crystal; symmetry; case; expt.; method; remark; result
rock-salt zirconium(III) nitride; Fm-3m; -; band gap 0 eV (a metal, no gap); DFT-HSE06; -; theoretical band gap 0.00 eV
As2Te; P-3m1; -; -; r2SCAN+rVV10; -; volume 24.9 Å³/atom
tetragonal BaIr4B4; I4/m; spin polarization neglected; -; DFT-r2SCAN; -; volume 13.5 Å³/atom
hexagonal Sc2TiBe3; P63/mmc; -; -; DFT-r2SCAN; -; volume 14.8 Å³/atom
monoclinic GaTeSe5Cl3; Cm; -; -; rev-vdW-DF2; -; formation energy -0.38 eV/atom
tetragonal Ni2MnSn; P4/mmm; -; -; DFT-r2SCAN; -; "shear modulus 50 GPa; Young's modulus 134 GPa"
CsLiCo4As4; P4/mmm; -; -; DFT-r2SCAN; -; bulk modulus 63 GPa
cubic TiVRe2; Fm-3m; -; -; DFT-r2SCAN; -; "density 13.66 g/cm³; cohesive energy 6.56 eV/atom; states at Fermi level 0.50 per eV per atom"
monoclinic Cs2NaMnF6; C2/m; -; -; r2SCAN+U; the magnetic order is undecided; "largest atomic moment 3.31 μB; magnetisation 0.27 T; lead of parallel spins over the best other order 0.0 meV per magnetic atom"
tetragonal ZnIn2SnN4; P-42m; -; -; DFT-r2SCAN; -; formation energy -0.07 eV/atom
hexagonal AlB4O6N; P63mc; -; -; DFT-r2SCAN; -; formation energy -2.57 eV/atom
orthorhombic rubidium cadmium tribromide; Pnma; -; -; r2SCAN+rVV10; -; volume 30.8 Å³/atom
tetragonal Fe2IrPt; P4/mmm; -; FePt0.5Ir0.5 (alloy): ordered moment 3 μB (powder, for Fe, neutron diffraction); DFT-PBE; -; "largest atomic moment 2.85 μB; magnetisation 0.00 T; size of the spin polarisation at Fermi level 0.0 %; lead of parallel spins over the best other order -144 meV per magnetic atom"
tetragonal Rb2CrBr4; I4/mmm; -; -; r2SCAN+U; -; "largest atomic moment 3.55 μB; magnetisation 0.00 T; lead of parallel spins over the best other order -1 meV per magnetic atom"
tetragonal LaYRu3Si3; P4/nmm; -; -; DFT-r2SCAN; -; "density 6.97 g/cm³; energy above competing phases 6 meV/atom; cohesive energy 6.04 eV/atom; states at Fermi level 0.48 per eV per atom"
tetragonal Rh2BeAl2; P4/nmm; -; -; DFT-r2SCAN; -; magnetic moment 0.00 μB/atom
ArAl2F6; Fd-3m; -; -; DFT-PBE; -; "density 2.90 g/cm³; energy above competing phases 27 meV/atom; cohesive energy 4.64 eV/atom"
rhombohedral NaPd4P2; R-3m; -; -; r2SCAN+rVV10; -; formation energy -0.41 eV/atom
BiGaO3; Cm; -; -; DFT-r2SCAN; -; theoretical least direct gap 3.43 eV
CaRu2GeSi; P4/nmm; -; -; DFT-r2SCAN; -; "density 6.54 g/cm³; energy above competing phases -1 meV/atom; cohesive energy 5.32 eV/atom; states at Fermi level 0.39 per eV per atom"
monoclinic Y3SbSe6; P21/m; -; -; r2SCAN+rVV10; -; "density 4.93 g/cm³; energy above competing phases 38 meV/atom; cohesive energy 4.88 eV/atom"
monoclinic chromium(III) vanadate; Cc; -; -; r2SCAN+rVV10; -; formation energy -2.51 eV/atom
monoclinic NaYSe2; P2/m; -; -; DFT-r2SCAN; -; formation energy -1.94 eV/atom
orthorhombic BaSc2F8; Cmmm; -; -; DFT-HSE06; -; theoretical band gap 8.55 eV